First-principles data

Compound	Symmetry	System	Functional	Remark	Highest Γ-point phonon frequency [1/cm]	observed
PdAl2Ge2	#164	-	PET-OMat-S (machine-learned potential)	without LO-TO splitting	264	-
BaCaZr2O6	#38	-	SevenNet-l3i5 (machine-learned potential)	without LO-TO splitting	738	-
CdHgSe2	#115	same cell size and shape as CdHgS2	PBE+D3	without LO-TO splitting	248	-
Cu2CN2	#139	-0.75% equibiaxial strain in (100)	DFT-PBEsol	without LO-TO splitting	1980	-
wurtzite CdSe	#186	same cell size and shape as CdS	DFT-PBE	without LO-TO splitting	217	-
B2NP	#35	at p = 3 GPa	PET-OMAD-S+D3(BJ) (machine-learned potential)	without LO-TO splitting	1238	-
WTiO4	#119	+1% equibiaxial strain in (001)	DFT-PBE	without LO-TO splitting	562	-
AlGa2P3	#119	(001) in-plane biaxial strain of +3%, no out-of-plane cell relaxation	DFT-PBEsol	without LO-TO splitting	414	-
TiMoRe2	#225	-3% equibiaxial strain in (110)	PET-OMat-S (machine-learned potential)	without LO-TO splitting	309	-
In4AlBN6	#156	-	PET-OMat-S (machine-learned potential)	without LO-TO splitting	1198	-
Ca3ZnO4	#187	-	DFT-PBE	without LO-TO splitting	576	-
rock-salt RbCl	Fm-3m	-	r²SCAN+D3(BJ)	without LO-TO splitting	126	RbCl (Fm-3m): highest zone-centre phonon 118 cm⁻¹ (film, far-infrared transmission)
In2Ga3AlSb6	#8	-	PET-MAD-S 1.6 (machine-learned potential)	without LO-TO splitting	314	-
PtS2	#164	-	PET-MAD-S 1.6+D3(BJ) (machine-learned potential)	doubtful: it relaxed to a cell whose proportions differ from the given one's by over 8%; without LO-TO splitting	352	PtS2 (P-3m1): highest zone-centre phonon 343 cm⁻¹ (film, Raman)
cubic InAs	#216	(001) in-plane biaxial strain of +2%, no out-of-plane cell relaxation	PET-OMat-S (machine-learned potential)	without LO-TO splitting	188	unstrained InAs (zincblende, F-43m): highest zone-centre phonon 217.4 cm⁻¹ (300 K, polarized micro-Raman)
SnCSi6	#160	-	PET-OMAD-S (machine-learned potential)	without LO-TO splitting	580	-
CdZn2O3	#186	-	DFT-r2SCAN	without LO-TO splitting	582	-
YSc5N6	#164	-	PET-OMAD-S (machine-learned potential)	without LO-TO splitting	649	-
zinc-blende AlN	-	+1% equibiaxial strain in (111)	DFT-PBE	without LO-TO splitting	628	AlN (F-43m): highest zone-centre phonon 646 cm⁻¹ (film, infrared spectroscopic ellipsometry)
MgInAlO4	#160	-	SevenNet-0 (machine-learned potential)	without LO-TO splitting	669	-
TiSiC2	#160	-	r²SCAN+D3(BJ)-ATM	without LO-TO splitting	775	-
ThFe4Al8	#139	-	MACE-MPA-0 (machine-learned potential)	without LO-TO splitting	333	-
Al3P2As	#156	-	DFT-PBEsol	without LO-TO splitting	434	-
SnGeSi4	#156	-1.5% axial strain in the [1-100] direction	DFT-PBE	without LO-TO splitting	457	-
HgZnTe2	#160	-	DFT (LDA)	without LO-TO splitting	180	-
CoCu	#65	-	EAM (force field)	without LO-TO splitting	286	-
ZrTaN2	#164	-	MACE-MPA-0 (machine-learned potential)	without LO-TO splitting	396	-
hcp Pd	#194	-	DFT-PBEsol	without LO-TO splitting	225	-
In2GaAlO6	#187	at p = 2 GPa	DFT (LDA)	without LO-TO splitting	748	-
ZrHfO4	#115	(001) in-plane biaxial strain of +2%, no out-of-plane cell relaxation	DFT-PBE	without LO-TO splitting	604	-
Mg2Zn3S4Se	#160	-	PET-OMat-S (machine-learned potential)	without LO-TO splitting	390	-
InAlS3	R-3c	-	MACE-MPA-0 (machine-learned potential)	without LO-TO splitting	352	-